DFT results

With BEEF-vdW, we obtain for Mg2PdAg (Fm-3m) a density of states within about 0.2 eV of the Fermi level of 0.340 states/eV per atom and a mean Fermi velocity of 11.01 10⁵ m/s.
Calculations on NaGaSbH (P3m1) with SevenNet-l3i5+D3(BJ) (machine-learned potential) yield a volume of 20.7 Å³/atom.
Calculations on Cd2BiSbO6 (R-3) with HISS yield a bulk modulus of 164 GPa.
Calculations on YPb2SbO6 (C2/m) with r2SCAN meta-GGA yield a lattice constant a of 10.04 Å, a lattice constant b of 5.854 Å, a lattice constant c of 5.953 Å, a density of 8.348 g/cm³, a mean distance to the nearest neighbour of 2.131 Å and a β of the conventional cell of 124.9 °.
Calculations on ordered In0.4Ga0.6As0.4Sb0.6 (R3m) with SG4 yield an energy of formation of -0.08 eV/atom.
With DFT-LDA, we obtain for Cu2Pb3Se2Te3 (R3m) a density of states within about 0.2 eV of the Fermi level of 0.515 states/eV per atom.
Calculations on the Nb-Al-Bi compound Nb6AlBi (Pm-3) with PBEsol+SOC yield a density of states within about 0.2 eV of the Fermi level of 1.305 states/eV per atom.
Calculations on gold aluminum sulfide (AuAlS2) (C2) with DFT (PBEsol) yield a volume of 21.5 Å³/atom.
With AM05, we obtain for the Mg-Co compound Mg4Co (I4/m) a density of states within about 0.2 eV of the Fermi level of 0.425 states/eV per atom.
Experiment gives SnO (P4/nmm) a volume of 17.48 Å³/atom (diffraction). With optB88-vdW, we obtain for alpha-SnO (P4/nmm) a volume of 19.2 Å³/atom.
Calculations on potassium silver thallium oxide (KAgTl2O2) (Cm) (with the lattice vectors of KNaTl2O2) with HSE06 hybrid DFT yield a computed smallest direct gap of 1.921 eV.
Calculations on Ba2Tl2O5 (Ima2) (+2.4% biaxial strain in the (001) plane) with r2SCAN meta-GGA yield an energy relative to the unstrained cell of 9.042 meV/atom and a mean in-plane stress, positive in tension of 3.236 GPa.
With BEEF-vdW, we obtain for the Ir-Au-In compound IrAuIn2 (Fm-3m) a density of states within about 0.2 eV of the Fermi level of 0.468 states/eV per atom, a mean Fermi velocity of 7.609 10⁵ m/s, an elastic constant C11 of 108.7 GPa, an elastic constant C12 of 113.9 GPa and an elastic constant C44 of 30.39 GPa.
Calculations on the Ni-Cu-Ag-Al compound Ni4CuAgAl2 (Cmmm) with r2SCAN-L yield a density of states within about 0.4 eV of the Fermi level of 0.430 states/eV per atom.
With HSEsol, we obtain for La6MoO12 (R-3) (+1.5% biaxial strain in the (10-10) plane) a computed band gap of 3.73 eV.
Calculations on the Ca-Ir-Ga compound CaIrGa3 (I4mm) with DFT-LDA yield an energy of formation of -0.53 eV/atom.